DFT results

When RbCuTe (space group P4/nmm) is calculated with GW (G₀W₀@PBE), the theoretical band-gap energy is 0.7 eV.
In the lab, Si0.5Ge0.5 (alloy, amorphous) shows an optical gap of 1.45 eV (film, hydrogenated a-Si,Ge:H, about 50 at.% Ge, glow discharge, Tauc plot). We ran GFN1-xTB (tight binding) on SiGe (space group P3m1) ((0001) biaxial strain, ε = +3%) and found that its theoretical band-gap energy is 0.2 eV.
When Cd2SSe (space group P-4m2) ((001) biaxial strain, ε = -3%) is calculated with PBEsol, the theoretical band-gap energy is 0.6 eV.
Measurements on LaSe (Fm-3m) find a band gap of 0 eV (NaCl type, a metal, no gap). When rock-salt LaSe (space group Fm-3m) is calculated with PBEsol, the theoretical band-gap energy is 0.0 eV.
Experiment gives Mg2GeO4 (spinel, Fd-3m) an optical gap of 5.1 eV (film, spectroscopic ellipsometry). We ran optB86b-vdW on Mg2GeO4 (space group P-3m1) and found that its theoretical band-gap energy is 3.5 eV.
We ran PBE on CsKH6SnO6 (space group R3) and found that its theoretical band-gap energy is 3.4 eV.
We ran HSE06@PBE on a nanosheet of SnBrI and found that its theoretical band-gap energy is 2.9 eV.
Experiment gives AgI (P63mc) a band gap of 2.8 eV. We ran PBEsol on rock-salt AgI and found that its theoretical band-gap energy is 0.4 eV.
In the lab, unstrained SiC (4H, P63mc) shows a band gap of 3.3 eV (indirect). When 4H-SiC ((0001) biaxial strain, ε = +1.5%) is calculated with HSE06@PBE, the theoretical band-gap energy is 3.1 eV.
When Al2B2N3As (space group Pmm2) (under an applied pressure of 8 GPa) is calculated with PBEsol, the theoretical band-gap energy is 0.2 eV.
When SnCdCu2O4 (space group C2/m) ((001) biaxial strain, ε = -0.75%) is calculated with HSEsol, the theoretical band-gap energy is 1.5 eV.
We ran GW (G₀W₀@PBEsol) on NiHfSi (space group F-43m) (under uniaxial strain of +2.25% in the [001] direction, other dimensions fixed) and found that its theoretical band-gap energy is 1.2 eV.
We ran LDA on InSc3N4 (space group C2/m) and found that its theoretical band-gap energy is 0.6 eV.
When unstrained NiO (rock-salt, Fm-3m) is measured, the band gap is 4.0 eV (approximate, gap for the d states). We ran PBE+U on NiO (space group Fm-3m) ((001) biaxial strain, ε = -2.4%) (remark: doubtful) and found that its theoretical band-gap energy is 0.0 eV.
When Zr2SrPbO6 (space group Amm2) (in the unit cell of BaSrZr2O6) is calculated with PBEsol, the theoretical band-gap energy is 3.4 eV.
When Ni2ZrCoSi4 (space group Pm) is calculated with PBEsol, the theoretical band-gap energy is 0.0 eV.
When ZrNbGe2Si2 (space group C2) is calculated with optB88-vdW, the theoretical band-gap energy is 0.0 eV.
When Al2SbAs (space group P3m1) (in the unit cell of Ga2SbAs) is calculated with HSE06, the theoretical band-gap energy is 0.9 eV.
We ran PBEsol on Ga4Ni3Pt (space group R3) (+1.5% (0001) biaxial strain, out-of-plane dimension fixed) and found that its theoretical band-gap energy is 0.0 eV.
When La2O3 (P-3m1) is measured, the band gap is 5.4 eV. We ran GW (G₀W₀@PBE) on hexagonal La2O3 (space group P-3m1) (remark: doubtful: the step to a band edge, which was taken from another method's bands, may not hold here) and found that its theoretical band-gap energy is 5.2 eV.
When RuFeS4 (space group P2/m) (+1.5% biaxial strain in the (010) plane) is calculated with GW (G₀W₀@PBEsol), the theoretical band-gap energy is 0.5 eV.
In experiments on unstrained TiS2 (C6 (CdI2 type), P-3m1), the optical gap is 0.7 eV (298 K, near-stoichiometric, slightly Ti-rich). We ran r2SCAN+rVV10 on 1T-TiS2 (space group P-3m1) (+2% biaxial strain in the (0001) plane, other dimensions held) and found that its theoretical band-gap energy is 0.3 eV.
We ran WC on Al4LuCaGe4 (space group P2/m) (in the unit cell of SrLuAl4Ge4) and found that its theoretical band-gap energy is 0.0 eV.
When MoWSe2Te2 (space group P3m1) ((0001) biaxial strain, ε = -1%) is calculated with GW (G₀W₀@PBE), the theoretical band-gap energy is 1.0 eV.
When Al3CrO6 (space group R3) (under an applied pressure of 1.5 GPa) is calculated with HSE06, the theoretical band-gap energy is 5.4 eV.
When LaNaCs2Cl6 (space group P4/mmm) (under an applied pressure of 2 GPa) is calculated with PBEsol, the theoretical band-gap energy is 3.8 eV.
When Zr3HfSi4 (space group Pmm2) is calculated with PBE, the theoretical band-gap energy is 0.0 eV.
When Ga3AlB2N6 (space group Amm2) is calculated with HSE06@PBE, the theoretical band-gap energy is 3.3 eV.
When ZrOSe (space group F-43m) (in the unit cell of ZrOS) is calculated with HSE06@PBE, the theoretical band-gap energy is 2.3 eV.
We ran r2SCAN on PbGaIr2 (space group P-6m2) and found that its theoretical band-gap energy is 0.0 eV.
We ran PBE0@PBE on Mg2GeSiN4 (space group P21) ((010) biaxial strain, ε = +1%) and found that its theoretical band-gap energy is 5.4 eV.
We ran HSE06@PBE on YGe2NbO8 (space group I-4) (+2% uniaxial strain along [100]) and found that its theoretical band-gap energy is 4.8 eV.